Simulation summary

formula; space group; case; method; remark; E_vac − E_CBM [eV]; measured
(100)-oriented In5Cl3I2 surface; C2/m, monoclinic; 6.3 Å thick film; WC; -; 2.80; -
sodium lithium zinc selenide NaLiZnSe2; C2/m, monoclinic; (001) surface, 7.9 Å thick film; PBEsol; -; 2.64; -
NaN3; R-3m; (10-10) surface, 8.4 Å film; rev-vdW-DF2; -; 2.76; -
rubidium gold telluride RbAuTe; P6_3/mmc, hexagonal; (11-20) surface, 7.0 Å thick film; HSE12s; -; 2.57; -
(100)-oriented Ca2CdAsSb surface; Cmc2_1, orthorhombic; 6.6 Å thick film; TASK; -; 2.70; -
(010)-oriented Li2TeS3 surface; P2_1/c, monoclinic; 5.7 Å thick film; HSE06; -; 3.31; -
As2O3; -; Si substituting for As (site 2 of 2) in a sheet, 1 in 8; WC; doubtful; 2.99; -
(100)-oriented Ag2HgGeTe4 surface; I-42m, tetragonal; 9.5 Å thick film; HSE12s; -; 5.06; -
Pd2SeS3; Pc; sheet, 3 layers; LDA; -; 4.98; -
SrCaTi2O6; I-42m; (100) surface, 10.8 Å film; HSE06; -; 3.20; -
(010)-oriented SnGeSi surface; Imma, orthorhombic; 8.4 Å thick hydrogen-passivated film; PBEsol; -; 3.77; -
(100)-oriented Ca2CdSbBi surface; Cmc2_1, orthorhombic; 9.3 Å thick film; HSE06; -; 3.42; -
(11-20)-oriented RbLiGeF6 surface; P312, trigonal; 7.8 Å thick film; PBEsol; -; 3.65; -
(11-20)-oriented Al4PAsSb2 surface; P3m1, trigonal; 8.3 Å thick film; r²SCAN; -; 3.79; -
thallium astatide (TlAt); Fm-3m, cubic; (001) surface, 14.0 Å thick film; r²SCAN; -; 2.98; -
bismuth selenoiodide (BiSeI); P2_1/m, monoclinic; 2D sheet, 2-layer; HSE06+D3; -; 4.47; BiSeI (Pnma): electron affinity 4.1 eV (film, UPS ionisation energy minus the measured optical gap)
calcium silicon nitride (CaSiN2); I-42d, tetragonal; (110) surface, 9.2 Å thick film; HSEsol; -; 1.30; -
ZrSnTe4; Imma; (110) surface, 8.4 Å film; r²SCAN; -; 5.43; -
ZrGeSeTe3; Cmc2_1, orthorhombic; 2D sheet, 2-layer; rVV10; -; 4.26; -
BiIn2Sb3Te9; Cm, monoclinic; 2D sheet, 2-layer; HSE06+D3; -; 4.76; -
zinc tantalate (ZnTa2O6); Imm2, orthorhombic; (100) surface, 5.6 Å thick film; r²SCAN+rVV10; -; 2.93; -
(010)-oriented Sn2STe surface; Pmc2_1, orthorhombic; 4.6 Å thick film; PBEsol; -; 4.01; -
strontium indium aluminum telluride SrInAlTe4; -; thin film exposing the (100) face, roughly 12 angstroms thick, using the ordered phase's crystallographic axes; HSE06; -; 4.13; -
In4S2Se3Te; -; 2D sheet; r²SCAN; doubtful; 5.55; -
potassium lithium mercury fluoride KLiHgF6; P312, trigonal; (11-20) surface, 5.4 Å thick film; HSE06; -; 7.35; -
tin monosulfide (SnS); P2_12_12_1, orthorhombic; (010) surface, 14.8 Å thick film; r²SCAN; -; 3.84; SnS (Pnma): electron affinity 3.65 eV (single crystal, 300 K, XPS and IPES)
(11-20)-oriented Cd2Zn2S3Se surface; R3m, rhombohedral; 4.0 Å thick film; HISS; -; 3.27; -
4H-gallium selenide; -; 2D sheet, 2-layer; HSE06@PBE; -; 3.51; GaSe (phase not stated): electron affinity 3.35 eV
(010)-oriented Al2Si2O7 surface; C2/m, monoclinic; 12.2 Å thick film; HSE06; -; 2.28; -
cesium calcium bromide (CsCaBr3); Cmcm, orthorhombic; (100) surface, 8.6 Å thick film; r²SCAN+D3(BJ)+SOC; -; 1.93; -
MgZnS2; Pnma; (001) surface, 20.6 Å film; r²SCAN; -; 3.09; -
(010)-oriented Ga5AlN3Sb3 surface; Cm, monoclinic; 11.1 Å thick film; PBEsol; -; 4.03; -